r²SCAN, from the Fermi surface predicts that Sc3NiC4 in Immm has a direction-averaged plasma frequency of 2.63 eV. r2SCAN gives Cu3Si2 in R-3m a crystal density of 6.72 g/cm3, an energy above the convex hull of competing phases of 187 meV/atom, an atomisation energy per atom of 4.08 eV per atom and a DOS at EF of 0.26 per eV per atom. derived from AMSET without the carriers' screening of phonons (r²SCAN's bands fitted to HSE06's, with spin-orbit coupling), and from the phonons' Boltzmann equation (r²SCAN) gives ScInS3 in I41/amd (temperature: 600, bands: hse06, carriers: electrons, doping: 19) a peak n-type ZT at 600 K with the lattice thermal conductivity scaled from 300 K of 0.103. r2SCAN predicts that BeCdSn2P4 in I-4 has a κ_lat along the a axis at 300 K from the phonon Boltzmann equation in r2SCAN of 18.53 W m-1 K-1, a lattice thermal conductivity along the b axis at 300 K (BTE, r2SCAN) of 18.53 W m-1 K-1, a phonon thermal conductivity along the c axis at 300 K from r2SCAN Boltzmann transport calculations of 17.21 W m-1 K-1, a phonon mean free path at 50% cumulative lattice thermal conductivity at 300 K (BTE, r2SCAN) of 390.9 nm, a lattice contribution to the thermal conductivity at 300 K (directional average, single isotope per element, r2SCAN + BTE) of 19.44 W m-1 K-1 and a four-phonon scattering rate of heat-carrying phonons normalized to their total rate at 300 K (Boltzmann equation, r2SCAN functional) of 7.7 %. r²SCAN+U predicts that the CdI2-type MnO2 (0001) surface has a surface formation energy of 0.04 J/m^2. r²SCAN+rVV10 gives Cs2AgTaTe4 in Fddd an E_form of -0.80 eV per atom. r2SCAN predicts that LiNiZn3 in Cmcm has an atomic volume of 12.5 Å^3/atom. r²SCAN+rVV10 predicts that LaMoO4 in C2/c has an E_form of -2.92 eV per atom. rev-vdW-DF2 predicts that LaHg2 in P6/mmm has an atomic volume of 26.0 Å^3/atom. Measurements on it find a volume of 25.83 Å³/atom (diffraction). r2SCAN gives HgZn2Te3 in Imm2 (temperature: 300) a largest principal value of the r2SCAN BTE lattice thermal conductivity tensor at 300 K of 2.64 W m-1 K-1, a lattice contribution to the thermal conductivity at 300 K (directional average, single isotope per element, r2SCAN + BTE) of 2.21 W m-1 K-1, a four-phonon scattering rate of heat-carrying phonons normalized to their total rate at 300 K (Boltzmann equation, r2SCAN functional) of 25.6 %, a phonon mean free path at 50% cumulative lattice thermal conductivity at 300 K (BTE, r2SCAN) of 73.4 nm, a κ_lat along the a axis at 300 K from the phonon Boltzmann equation in r2SCAN of 2.64 W m-1 K-1 and a lattice thermal conductivity along the b axis at 300 K (BTE, r2SCAN) of 1.92 W m-1 K-1. HSE06 gives ordered Mg0.5Zn0.5Se0.5S0.5 in P3m1 a calculated direct band gap of 2.83 eV, a calculated band gap including spin-orbit coupling of 2.71 eV and an energy above the convex hull of competing phases of 78 meV/atom. r2SCAN predicts that LiMn3O6 in Cm has a calculated direct band gap of 1.13 eV. HSE06 predicts that La2Pt2O7 in Fd-3m has an atomic volume of 13.1 Å^3/atom. Boltzmann equation in the hybrid HSE06 predicts that ScInTe2 in R-3m has a wave-like tunneling fraction of κL at 300 K from the Boltzmann transport equation with HSE06 of 9.49 % and a mode-averaged phonon linewidth normalized by frequency at 300 K with the HSE06 hybrid functional of 5.0 %. r2SCAN gives the Nb3W (110) surface in Fm-3m a WF of 4.59 eV. HSE06 predicts that ZrTe4 in P4/mcc has a net magnetic moment μ of 0.00 μB/atom. r²SCAN+rVV10 gives Y3BiTe3 in P21/m a B0 of 41 GPa. Boltzmann equation in r²SCAN predicts that CdSnP2 chalcopyrite has an off-diagonal share of the lattice thermal conductivity at 300 K from r2SCAN Boltzmann transport of 1.00 %, a κL anisotropy (max/min) at 300 K from the r²SCAN phonon BTE of 1.03, a lowest directional κL at 300 K (r2SCAN, phonon BTE) of 16.92 W m-1 K-1, a mean relative phonon linewidth at 300 K (BTE, r2SCAN) of 0.50 % and a κl,avg at T = 300 K (r²SCAN) of 17.1 W m-1 K-1. As measured, CdSnP2 (I-42d) has a thermal conductivity of 14 W/(m K) (chalcopyrite, 300 K). r2SCAN predicts that TmTaB4 in Pbam has a shear modulus of 190 GPa and a modulus of elasticity in tension of 444 GPa. r²SCAN+rVV10 gives PbO in Cmcm an atomic volume of 19.1 Å^3/atom. In the lab, PbO (P4/nmm) shows a volume of 19.64 Å³/atom (2 K, diffraction). r²SCAN+U+rVV10 predicts that RbMoBr3Cl3 in Cm (remark: the magnetic order is undecided) has a max. atomic moment of 0.86 Bohr magnetons, a magnetization of 0.05 T and an energetic preference for ferromagnetism over the lowest-lying alternative ordering of 0.0 meV per magnetic atom. r²SCAN+rVV10 predicts that the gamma-Cu3SbS3 (021) surface has a surface formation energy of 0.46 J/m^2. isotropic Eliashberg theory in r²SCAN gives ScTi2Al5 in I4/mmm a Tc from the isotropic Eliashberg equations using r2SCAN with any SOC correction applied of 0.0 K. r²SCAN+rVV10 gives MgGa2Se2S2 in R-3m an energy separation to the next conduction band at the CBM of 0.73 eV, a smallest energy separation to the next band among states near the valence band maximum of 0.00 eV, a smallest principal effective mass of holes of 1.76 m0, a maximum eigenvalue of the hole effective-mass tensor of 41.86 m0, a depth of the highest opposite-spin valence state below the valence band maximum of 0.00 eV and an energy separation between the highest and second-highest valence bands at the VBM k-point of 0.00 eV. r2SCAN predicts that Sc5As2Se4 in C2/m has an electron–phonon coupling constant times mean square phonon energy in r2SCAN of 102 meV² and an α²F-weighted log-average phonon energy from r2SCAN of 21.4 meV. r2SCAN predicts that Li2LaAu in Pmmn has a net magnetic moment μ of 0.00 μB/atom. r2SCAN gives LiY2TlO in P4/mmm an atomic volume of 19.4 Å^3/atom. r²SCAN+rVV10 predicts that PdPtTe3 in R-3m has a crystal density of 9.55 g/cm3, an energy above the convex hull of competing phases of 13 meV/atom, an atomisation energy per atom of 4.01 eV per atom and a DOS at EF of 0.31 per eV per atom. r2SCAN gives the (100) surface of CaGdAl4 in F-43m a surface formation energy of 1.21 J/m^2. r2SCAN predicts that the LaNi3Ge2 (0001) surface in P63/mmc (spin-restricted) has a WF of 1.99 eV. r²SCAN+rVV10 gives Ho2ZnSb4 in P-4m2 a hyperbolic bandwidth of 0.10 eV, a CIELAB chroma of 2, a CIE 1976 lightness (L*) of 73.1, a CIELAB a* of -2, a b* component in CIE L*a*b* color space of -1 and a lowest principal plasma energy of 2.24 eV. r2SCAN predicts that TlAgCd2Se4 in Cm has a calculated Eg of 0.00 eV.